{"compound": "beta-NiO2H2", "experiment": "density 3.97 g/cm³ (β)", "method": "GGA-PBE", "volumetric mass density [g/cm3]": 3.76, "energy above the convex hull of competing phases [meV atom⁻¹]": 133, "cohesion energy [eV/atom]": 3.94}
{"compound": "Ba2Fe2O5", "space_group": "I4/mmm", "method": "r2SCAN+rVV10", "volumetric mass density [g/cm3]": 5.94, "cohesion energy [eV/atom]": 5.41}
{"compound": "Sc2S3", "space_group": "Fddd, orthorhombic", "system": "start: r²SCAN", "experiment": "band gap 2.8 eV", "method": "G0W0@r2SCAN", "minimum over k of Ec(k) − Ev(k) in r2SCAN-based G0W0 [eV]": 2.53, "r2SCAN-based G0W0 direct–fundamental gap difference [eV]": 0.03}
{"compound": "CrMn2O6", "space_group": "P21/c, monoclinic", "method": "r2SCAN+U", "maximum local moment m_max [μ_B]": 2.54, "spontaneous magnetization [T]": 0.00, "min(E_non-FM) − EFM [meV per magnetic atom]": -12.2}
{"compound": "Ca5Si2N6", "space_group": "C2/m, monoclinic", "method": "TASK", "calculated difference between the minimum direct gap and the fundamental gap with the TASK functional [eV]": 0.15}
{"compound": "LaEu3Rh2Si6", "space_group": "P6/mmm", "method": "r²SCAN", "maximum local moment m_max [μ_B]": 6.69, "spontaneous magnetization [T]": 0.00, "modulus of the electron spin polarization P(EF) [%]": 0.0, "min(E_non-FM) − EFM [meV per magnetic atom]": -2}
{"compound": "KPtSi3", "space_group": "I4mm", "method": "r²SCAN", "volume per atom [Å³ per atom]": 18.6}
{"compound": "IrAgF6", "space_group": "R-3, rhombohedral", "method": "r²SCAN", "maximum local moment m_max [μ_B]": 0.81, "spontaneous magnetization [T]": 0.20, "modulus of the electron spin polarization P(EF) [%]": 100, "min(E_non-FM) − EFM [meV per magnetic atom]": 1}
{"compound": "HfBa2S4", "space_group": "I4/mmm, tetragonal", "method": "r2SCANh", "calculated E_gap [eV]": 1.72}
{"compound": "Ta3Ni3B2P", "space_group": "P-62m", "method": "a learned potential, which relaxed it where DFT didn't", "volume V from ML-potential-only geometry optimization [Å³ per atom]": 11.56, "MLFF formation energy at the MLFF-optimized geometry [eV/atom]": -0.647, "energy above the convex hull after relaxation with a machine-learned potential alone [meV atom⁻¹]": 54}
{"compound": "MgNa2Se2", "space_group": "Ibam, orthorhombic", "method": "HSE", "calculated E_gap [eV]": 3.07}
{"compound": "W2YCsO8", "space_group": "P4/nnc, tetragonal", "method": "HSE", "calculated Eg (direct) [eV]": 6.01, "volumetric mass density [g/cm3]": 6.11, "energy above the convex hull of competing phases [meV atom⁻¹]": 40}
{"compound": "HgRhCsAs", "space_group": "P4/nmm, tetragonal", "method": "r²SCAN", "formation enthalpy [eV/atom]": -0.52}
{"compound": "EuMnSbH", "space_group": "P4/nmm", "method": "r²SCAN", "formation enthalpy [eV/atom]": -0.75}
{"compound": "CrBO3", "space_group": "C2/c, monoclinic", "method": "GGA-PBE", "volumetric mass density [g/cm3]": 4.51, "energy above the convex hull of competing phases [meV atom⁻¹]": 48, "cohesion energy [eV/atom]": 6.07}
{"compound": "TaTi2C2", "space_group": "P63mc, hexagonal", "method": "r²SCAN", "volumetric mass density [g/cm3]": 8.19, "cohesion energy [eV/atom]": 7.32, "D(EF) [per eV per atom]": 0.431}
{"compound": "V2GaO4", "space_group": "I41/amd, tetragonal", "method": "r2SCAN+U", "volume per atom [Å³ per atom]": 10.5}
{"compound": "Be2(H2PO2)3(OH)", "space_group": "P1", "method": "GGA-PBE", "calculated Eg (direct) [eV]": 5.58}
{"compound": "IrLaBa2O6", "space_group": "C2/m, monoclinic", "method": "HSE", "volume per atom [Å³ per atom]": 15.6}
{"compound": "Pa2CoO6", "space_group": "C2/m, monoclinic", "method": "r2SCAN+U", "maximum local moment m_max [μ_B]": 2.65, "spontaneous magnetization [T]": 0.00, "min(E_non-FM) − EFM [meV per magnetic atom]": -1}
{"compound": "Rb2SF6", "space_group": "C2/m", "method": "r²SCAN", "volumetric mass density [g/cm3]": 3.10, "energy above the convex hull of competing phases [meV atom⁻¹]": 23, "cohesion energy [eV/atom]": 3.36}
{"compound": "NiLa2BaO5", "space_group": "P4/mbm, tetragonal", "method": "GGA-PBE", "volumetric mass density [g/cm3]": 6.74, "energy above the convex hull of competing phases [meV atom⁻¹]": 10, "cohesion energy [eV/atom]": 6.11}
{"compound": "CuYPbS3", "space_group": "Pnma, orthorhombic", "method": "r²SCAN", "net spin moment [μ_B/atom]": 0.00}
{"compound": "FeMnF6", "space_group": "C2/c, monoclinic", "method": "r2SCANh", "volume per atom [Å³ per atom]": 12.5}
{"compound": "Lu3TlN", "space_group": "Pm-3m", "method": "r²SCAN", "formation enthalpy [eV/atom]": -1.06}
{"compound": "heazlewoodite-type Ni3Se2", "experiment": "density 7.287 g/cm³ (rhombohedral, X-ray density)", "method": "GGA-PBE", "volumetric mass density [g/cm3]": 7.25, "energy above the convex hull of competing phases [meV atom⁻¹]": -30, "cohesion energy [eV/atom]": 4.17, "D(EF) [per eV per atom]": 0.45}
{"compound": "Zn2Li3PN4", "space_group": "I-42m, tetragonal", "method": "r²SCAN", "bulk modulus K [GPa]": 127}
{"compound": "MnLi2F4", "space_group": "Pmn21, orthorhombic", "method": "GGA-PBE", "maximum local moment m_max [μ_B]": 3.94, "spontaneous magnetization [T]": 0.00, "min(E_non-FM) − EFM [meV per magnetic atom]": -2}
{"compound": "Al3Zr2", "space_group": "Fdd2, orthorhombic", "method": "r²SCAN", "net spin moment [μ_B/atom]": 0.00}
{"compound": "pyrargyrite (Ag3SbS3)", "space_group": "R3c, rhombohedral", "experiment": "volume 21.91 Å³/atom (diffraction)", "method": "r2SCAN+rVV10", "volume per atom [Å³ per atom]": 23.2}
{"compound": "Al2MgGe2", "space_group": "P-3m1, trigonal", "method": "r²SCAN", "formation enthalpy [eV/atom]": -0.13}
{"compound": "As4S3", "space_group": "R3, rhombohedral", "method": "HSE", "calculated E_gap [eV]": 2.19}